DFT results

Sc₃Ru₂Ir (No. 123) was studied in DFT-r2SCAN, where its calculated energy gap equals 0.00 eV.
The (11-20) facet of scandium polonide (No. 194) (thickness t = 4.0 Å) was studied in DFT-HSE06, where its calculated energy gap equals 0.00 eV.
Within DFT-r2SCAN, La₂Pd₆Ga (No. 12) is found to have a calculated energy gap of 0.00 eV.
The (101) facet of Ca₅Ag₄Zn (No. 123) (thickness t = 14.3 Å) was studied in DFT-HSE06, where its calculated energy gap equals 0.00 eV.
The (100) facet of Hg₂ZnO₃ (No. 36) (thickness t = 5.3 Å) was studied in HISS, where its calculated energy gap equals 3.59 eV.
Within HSE12s+SOC, Hf₂ZrS₄Te₂ (No. 12) is found to have a calculated energy gap of 0.36 eV.
Within HISS, the (010) surface of Ca6S5 (C2/m) (17.9 Å film) is found to have a calculated energy gap of 1.19 eV.
The (100) facet of BaMg₂AuZn (No. 107) (thickness t = 6.7 Å) was studied in optB88-vdW, where its calculated energy gap equals 0.00 eV.
Within WC, 4H-germanium is found to have a calculated energy gap of 0.00 eV.
Within WC, the (101) facet of ThCr2Si2-type BaRh₂As₂ (No. 139) (thickness t = 11.5 Å) is found to have a calculated energy gap of 0.00 eV.
Within DFT-HSE06, a (010)-oriented slab of Sr₂Zn₃O₅ (thickness ≈ 8 Å, indices referred to the ordered cell, Cd substituted for the outermost Zn) is found to have a calculated energy gap of 2.54 eV.
Within WC, SrMgIn₃ (No. 119) is found to have a calculated energy gap of 0.00 eV.
Experiment gives bulk CeO2 (Fm-3m) a band gap of 3.2 eV (bulk). Within DFT-HSE06, the (111) facet of ceria (CeO₂) (thickness t = 9.3 Å) is found to have a calculated energy gap of 3.59 eV.
The (100) surface of Rb2UO4 (I4/mmm) (4.3 Å film) was studied in DFT-HSE06, where its calculated energy gap equals 3.72 eV.
Within r²SCAN+D3(BJ)-ATM, CdSc2In (C2/m) is found to have a calculated energy gap of 0.00 eV.
Sc₂MnC₂ (No. 12) was studied in DFT-HSE06, where its calculated energy gap equals 0.00 eV.
Within TPSS, Fe₂Ru₃Co₄Ni (No. 6) is found to have a calculated energy gap of 0.00 eV.
Within HSE03, the (001) facet of Nb₆Mo₅Ge (No. 71) (thickness t = 20.3 Å) is found to have a calculated energy gap of 0.00 eV.
Within DFT-HSE06, Pd2AuSn4 (C2/m) is found to have a calculated energy gap of 0.00 eV.
In the lab, bulk LiAlSe2 (Pna21) shows a band gap of 3.6 eV (powder, optical band gap). The (010) surface of LiAlSe2 (Pna21) (12.4 Å film) was studied in HSEsol, where its calculated energy gap equals 3.91 eV.
Within DFT-HSE06, the (10-10) facet of Ru₄Pt (No. 194) (thickness t = 9.4 Å) is found to have a calculated energy gap of 0.00 eV.
TaNb₃Pt₅ (No. 44) was studied in DFT-PBEsol, where its calculated energy gap equals 0.00 eV.
The (010) surface of In2SnTeO8 (Cmmm) (10.5 Å film) was studied in DFT (LDA), where its calculated energy gap equals 1.06 eV.
LuScMn₂Ru₂Si₄ (No. 21) was studied in PBEsol+DMFT, where its calculated energy gap equals 0.00 eV.
The (110) facet of ordered MgIn₀.₇₅Ga₀.₂₅ (No. 123) (thickness t = 4.5 Å) was studied in HSE12, where its calculated energy gap equals 0.00 eV.
Within HSE12s+SOC, the (101) facet of CaY₂Au₃ (No. 123) (thickness t = 10.1 Å) is found to have a calculated energy gap of 0.00 eV.
Within DFT-HSE06, BaSrZn₄AlSn₃ (No. 24) is found to have a calculated energy gap of 0.00 eV.
The (010) surface of Ba2Pt2In (C2/c) (9.3 Å film) was studied in r²SCAN+D3(BJ)-ATM, where its calculated energy gap equals 0.00 eV.
ordered In₀.₅Al₀.₅P₀.₂₅Sb₀.₅As₀.₂₅ (No. 35) was studied in TASK, where its calculated energy gap equals 1.07 eV.
Mg2Cd2ZnS5 (Cm) was studied in DFT-HSE06, where its calculated energy gap equals 3.06 eV.
A freestanding sheet of CoAlCl₆ (No. 5) (1L nanosheet) was studied in DFT-HSE06, where its calculated energy gap equals 3.65 eV.
Within DFT-HSE06, the (110) facet of Pt₂Pd₂Sn (No. 12) (thickness t = 10.2 Å) is found to have a calculated energy gap of 0.00 eV.